formula & space group & system & theory & remark & result & measured \\
\hline
Na$_2$ScSbSe$_4$ & P2/m & Sn-on-Sb substitution, 1 out of 4 & rVV10 & - & theoretical widest gap near the Fermi level 0.864 eV; theoretical gap between filled and empty levels 0.000 eV & - \\
Hf$_3$Si$_2$ (100) & P4/mbm & 10.5 Å slab & HSE06 & - & density of states within about 0.2 eV of the Fermi level 0.586 states/eV per atom & - \\
Zr$_5$Al$_3$N & P6$_3$/mcm & P-on-N substitution, 1 out of 4 & r2SCAN & - & density of states within about 0.4 eV of the Fermi level 0.681 states/eV per atom & - \\
PtAg2 & P-3m1 & (10-11) surface, 11.4 Å film & r2SCAN & - & surface energy 1.45 J/m2 & - \\
A15 Mo$_3$Ir & - & Pb-on-Ir substitution, 6.25% Pb-doped & PBEsol & - & density of states within about 0.4 eV of the Fermi level 1.066 states/eV per atom & - \\
VMo4Ge3 & I4/mcm & (101) surface, 6.5 Å film & r2SCAN & - & mean distance to the nearest neighbour 2.549 Å; distance between the film's outermost nuclei 5.253 Å; shortest distance between two atoms 2.440 Å & - \\
Zr$_2$Ni$_3$Ir & R-3m & - & r2SCAN & - & density 10.49 g/cm³; mean distance to the nearest neighbour 2.605 Å; lattice constant a 4.891 Å; lattice constant c 12.62 Å; mean distance from Ni to its 6 nearest neighbours 2.475 Å; mean distance from Ir to its 6 nearest neighbours 2.533 Å & - \\
Ag$_2$Zn$_8$Ga (001) & C2/m & 19.0 Å slab & r2SCAN+rVV10 & - & surface energy 1.20 J/m2 & - \\
AuCu$_3$Al$_2$ & I4$_1$/amd & - & PBEsol & without LO-TO splitting & top optical phonon 333 cm-1 & - \\
MoMnCo$_2$ & P4/mmm & - & PBEsol+DMFT & - & largest lasting moment of a d shell in the paramagnet 1.348 μB; largest instantaneous moment of a d shell 2.414 μB & - \\
HfUN$_2$ & P4/mmm & - & HISS & - & theoretical band gap 0.00 eV & - \\
Zn$_3$Ta$_2$O$_8$ & C2/c & Ga-on-Zn substitution (site 2 of 2), 1 out of 6 & SevenNet-l3i5 (machine-learned potential) & - & substitution energy 0.61 eV & - \\
Sn$_2$Ge$_3$ & I4$_1$ & neutral Ge on the Sn site, Sn-rich case, periodic cell with 30 atoms & vdW-DF3-opt1 & doubtful: it includes the strain energy of another functional's geometry & defect formation energy 0.00 eV & - \\
Pt8In & I4/mmm & (001) surface, 3.9 Å film & r2SCAN & - & density of states within about 0.2 eV of the Fermi level 1.156 states/eV per atom & - \\
Nb$_2$Ru$_3$Ni$_3$Al$_4$ & P1 & - & HSE06 & - & density of states within about 0.4 eV of the Fermi level 0.337 states/eV per atom & - \\
ScNbB3 & Cmcm & neutral B interstitial, 50-atom cell, from the pure elements & r2SCAN+SOC & doubtful: it includes the strain energy of another functional's geometry & defect formation energy 2.39 eV & - \\
FePd$_3$ (11-20) & R-3m & 6.8 Å slab & SevenNet-l3i5 (machine-learned potential) & - & surface energy 1.26 J/m2 & - \\
InAl$_6$Sb$_7$ & R3m & Ga-on-In substitution, 1 out of 4 & SG4 & - & substitution energy -0.24 eV & - \\
GaAlSe$_3$ & Cmc2$_1$ & - & r2SCAN+D3(BJ) & - & energy of formation -0.83 eV/atom & - \\
Sc$_4$O & Cmce & - & PBEsol & - & lattice constant a 6.420 Å; lattice constant b 11.34 Å; lattice constant c 5.119 Å; density 3.491 g/cm³; mean distance to the nearest neighbour 2.213 Å; shortest distance between two atoms 2.213 Å & - \\
Sr5BiAs2 & I4/mcm & neutral Sr vacancy (3-fold site), 32-atom cell & HSE06 & - & density of states within about 0.4 eV of the Fermi level 0.220 states/eV per atom & - \\
CuSiO$_3$ & Pmma & - & rSCAN & not the ground state & theoretical widest gap near the Fermi level 1.529 eV; theoretical gap between filled and empty levels 1.274 eV & CuSiO3 (dehydrated dioptase, R-3): band gap = 3.52 eV (powder, 300 K, UV-VIS reflectance) \\
Y$_2$Au (001) & Pnma & 13.3 Å slab & LDA & - & work function 2.21 eV & - \\
Sc$_2$Cu$_2$Sn (100) & P4/mbm & 3.5 Å slab & LDA & - & work function 3.94 eV & - \\